Crystal  Space group  System  Method  Remark  Result  experimental value
ordered BaS₀.₂₅Se₀.₇₅  Cmmm  -  r2SCAN  -  transverse elastic wave velocity in the polycrystal 2.230 km/s; Debye temperature derived from elastic moduli 223.8 K  -
Hg₃ZnS₂Te₂  P3m1  (0001) in-plane biaxial strain of +1.2%  PBEsol  -  strain energy per atom 2.001 meV atom⁻¹; average of the two in-plane principal stresses (tension taken as positive) 0.999 GPa  -
FeGe2  P42/mnm  -  HSE06  -  calculated E_g 0.64 eV  FeGe2 (I4/mcm): band gap = 0 eV (metallic, no gap)
SrTiO3  Amm2  on the lattice of BaTiO3  DD-r²SCANH  -  calculated E_g 4.17 eV  unstrained SrTiO3 (cubic perovskite, Pm-3m): band gap = 3.1 eV
MnAu₅  Cmmm  -  MACE-MPA-0 (machine-learned potential)  -  minimum optical phonon frequency ω_min at the Γ point (imaginary modes negative) 60.66 cm⁻¹  -
manganese molybdate (MnMoO₄)  C2/c  -  HSE06  not the ground state  calculated E_g 2.04 eV  -
ScHfCoZn  P4mm  spins alternating (001) planes  r2SCAN  -  DOS near E_F (about ±0.4 eV) 0.541 states/eV per atom  -
CsScS2  P63/mmc  -  r²SCAN+D3(BJ)+SOC  -  electron effective mass m* 0.56 mₑ  -
CsCl-type cobalt monosilicide  Pm3̄m  ε_biax = -4.5% in the (001) plane, all other strains zero  r²SCAN-L  -  net spin moment 0.29 Bohr magnetons per atom  -
B₇N₅P₂  I4̄m2  -  PET-MAD-S 1.6 (machine-learned potential)  without LO-TO splitting  maximum zone-center phonon frequency (no LO-TO splitting) 1131 cm⁻¹  -
CaLaAl4  F-43m  -  RPA@r²SCAN  -  formation energy from the elements -0.42 eV per atom  -
Ru₃Ir₂Co₅  P3m1  -  v2-sregTM  -  DOS near E_F (about ±0.2 eV) 1.008 states/eV per atom; spin polarization around the Fermi energy -10.85 %; maximum local spin moment 1.801 μB  -
Mg₄Ag₂Au₄InPb  P2/m  -  r2SCAN  -  mean atomic volume 19.0 Å³ per atom  -
In₂Ti₂O₇  C2/m  -  BLYP  doubtful: it includes the strain energy of another functional's geometry  formation energy from the elements -2.44 eV per atom  -
La₂Rh₄FeBi₃  P4̄m2  -  r2SCAN  not the ground state  elastic modulus C13 110.6 GPa; elastic modulus C33 153.5 GPa; elastic modulus C44 32.84 GPa; maximum local spin moment 3.249 μB; VRH Poisson's ratio 0.398; longitudinal sound speed in the polycrystalline material 3.677 km/s  -
Zn₃Hg₂STe₄  R3m  -  Stillinger-Weber (force field)  -  mean atomic volume 28.3 Å³ per atom  -